Computed values

## GaGd3O6 in Cm, No. 8
r2SCAN meta-GGA results
magnetization M: 2.10 μB per atom

## PdEuGe3 in I4mm, No. 107, on the lattice of EuNiGe3
N12 results
magnetization M: 1.35 μB per atom

## Co2W in Fd-3m, No. 227, on the lattice of TaCo2
PBEsol+SOC results
magnetization M: 0.56 μB per atom

## ZnFeRuTa in Imm2, No. 44
BLYP results
magnetization M: 0.17 μB per atom

## SnFeAg2S4 in Fmm2, No. 42
HISS results
magnetization M: 0.00 μB per atom

## Sc4ZrTi3In4 in C2/m
HISS results
remark: doubtful: the cell isn't fully relaxed
magnetization M: 0.68 μB per atom

## RhFr2F5 in P4/mmm, No. 123, -3% biaxial strain in the (001) plane, other dimensions held
DFT-LDA results
magnetization M: 0.04 μB per atom

## L21 AlCo2Nb, +1.5% shear strain between [001] and [110]
PBEsol+SOC results
magnetization M: 0.50 μB per atom
lab value: unstrained AlCo2Nb (Fm-3m): saturation moment per atom = 0.338 μB (at 4.2 or 5 K)

## NiPd in Pm-3m, No. 221
HSE06 hybrid DFT results
magnetization M: 0.64 μB per atom

## NiFe2Mn in I4/mmm, No. 139, -1% biaxial strain in the (001) plane
DFT-LDA results
remark: doubtful
magnetization M: 0.44 μB per atom

## MnAu2 in C2/m, No. 12
r2SCAN meta-GGA results
magnetization M: 1.39 μB per atom
lab value: MnAu2 (I4/mmm): saturation moment per atom = 1.16 μB (in a saturating field, field-induced ferromagnetic state, above 20 kOe)

## CuScHf in P4/nmm, No. 129, on the lattice of HfTiCu
DFT-LDA results
magnetization M: 0.07 μB per atom

## NiMg2N2 in Fmmm, No. 69
r²SCAN+rVV10 results
magnetization M: 0.00 μB per atom

## Fe3Mn2 in Fmmm, No. 69, at 12 GPa
AM05 results
magnetization M: 1.54 μB per atom

## NiMnPt2Co4Cu4 in I4/mmm, No. 139
WC results
magnetization M: 0.97 μB per atom

## RhCuMnHf in F-43m, No. 216
DFT (PBEsol) results
magnetization M: 1.01 μB per atom

## Au5Co in Cmmm, No. 65
HSE06 hybrid DFT results
remark: not the ground state
magnetization M: 0.34 μB per atom

## inverse Heusler CoFe2Si in F-43m, No. 216, +1.5% biaxial strain in the (001) plane, other dimensions held
r2SCAN meta-GGA results
magnetization M: 1.39 μB per atom
lab value: unstrained CoFe2Si (F-43m): saturation moment per atom = 1.3 μB (polycrystal, 1.8 K, SQUID magnetometry)

## Mn6SiGe2 in P-62m, No. 189
PBEsol+SOC results
magnetization M: 1.80 μB per atom

## NiPt2Mg in Cmmm, No. 65, +4.5% shear strain between [010] and [100]
r²SCAN+SOC results
magnetization M: 0.26 μB per atom

## VPt3Se2Te6 in P3m1, No. 156
r²SCAN+SOC results
magnetization M: 0.12 μB per atom

## Cd2Mn2SSe3 in R3m, No. 160
r2SCAN meta-GGA results
remark: not the ground state
magnetization M: 1.25 μB per atom

## FeLiF4 in Cmmm, No. 65, +1.6% uniaxial strain along [100]
r2SCAN meta-GGA results
magnetization M: 0.00 μB per atom

## CrNbC2 in P4/mmm, No. 123
mBEEF results
magnetization M: 0.63 μB per atom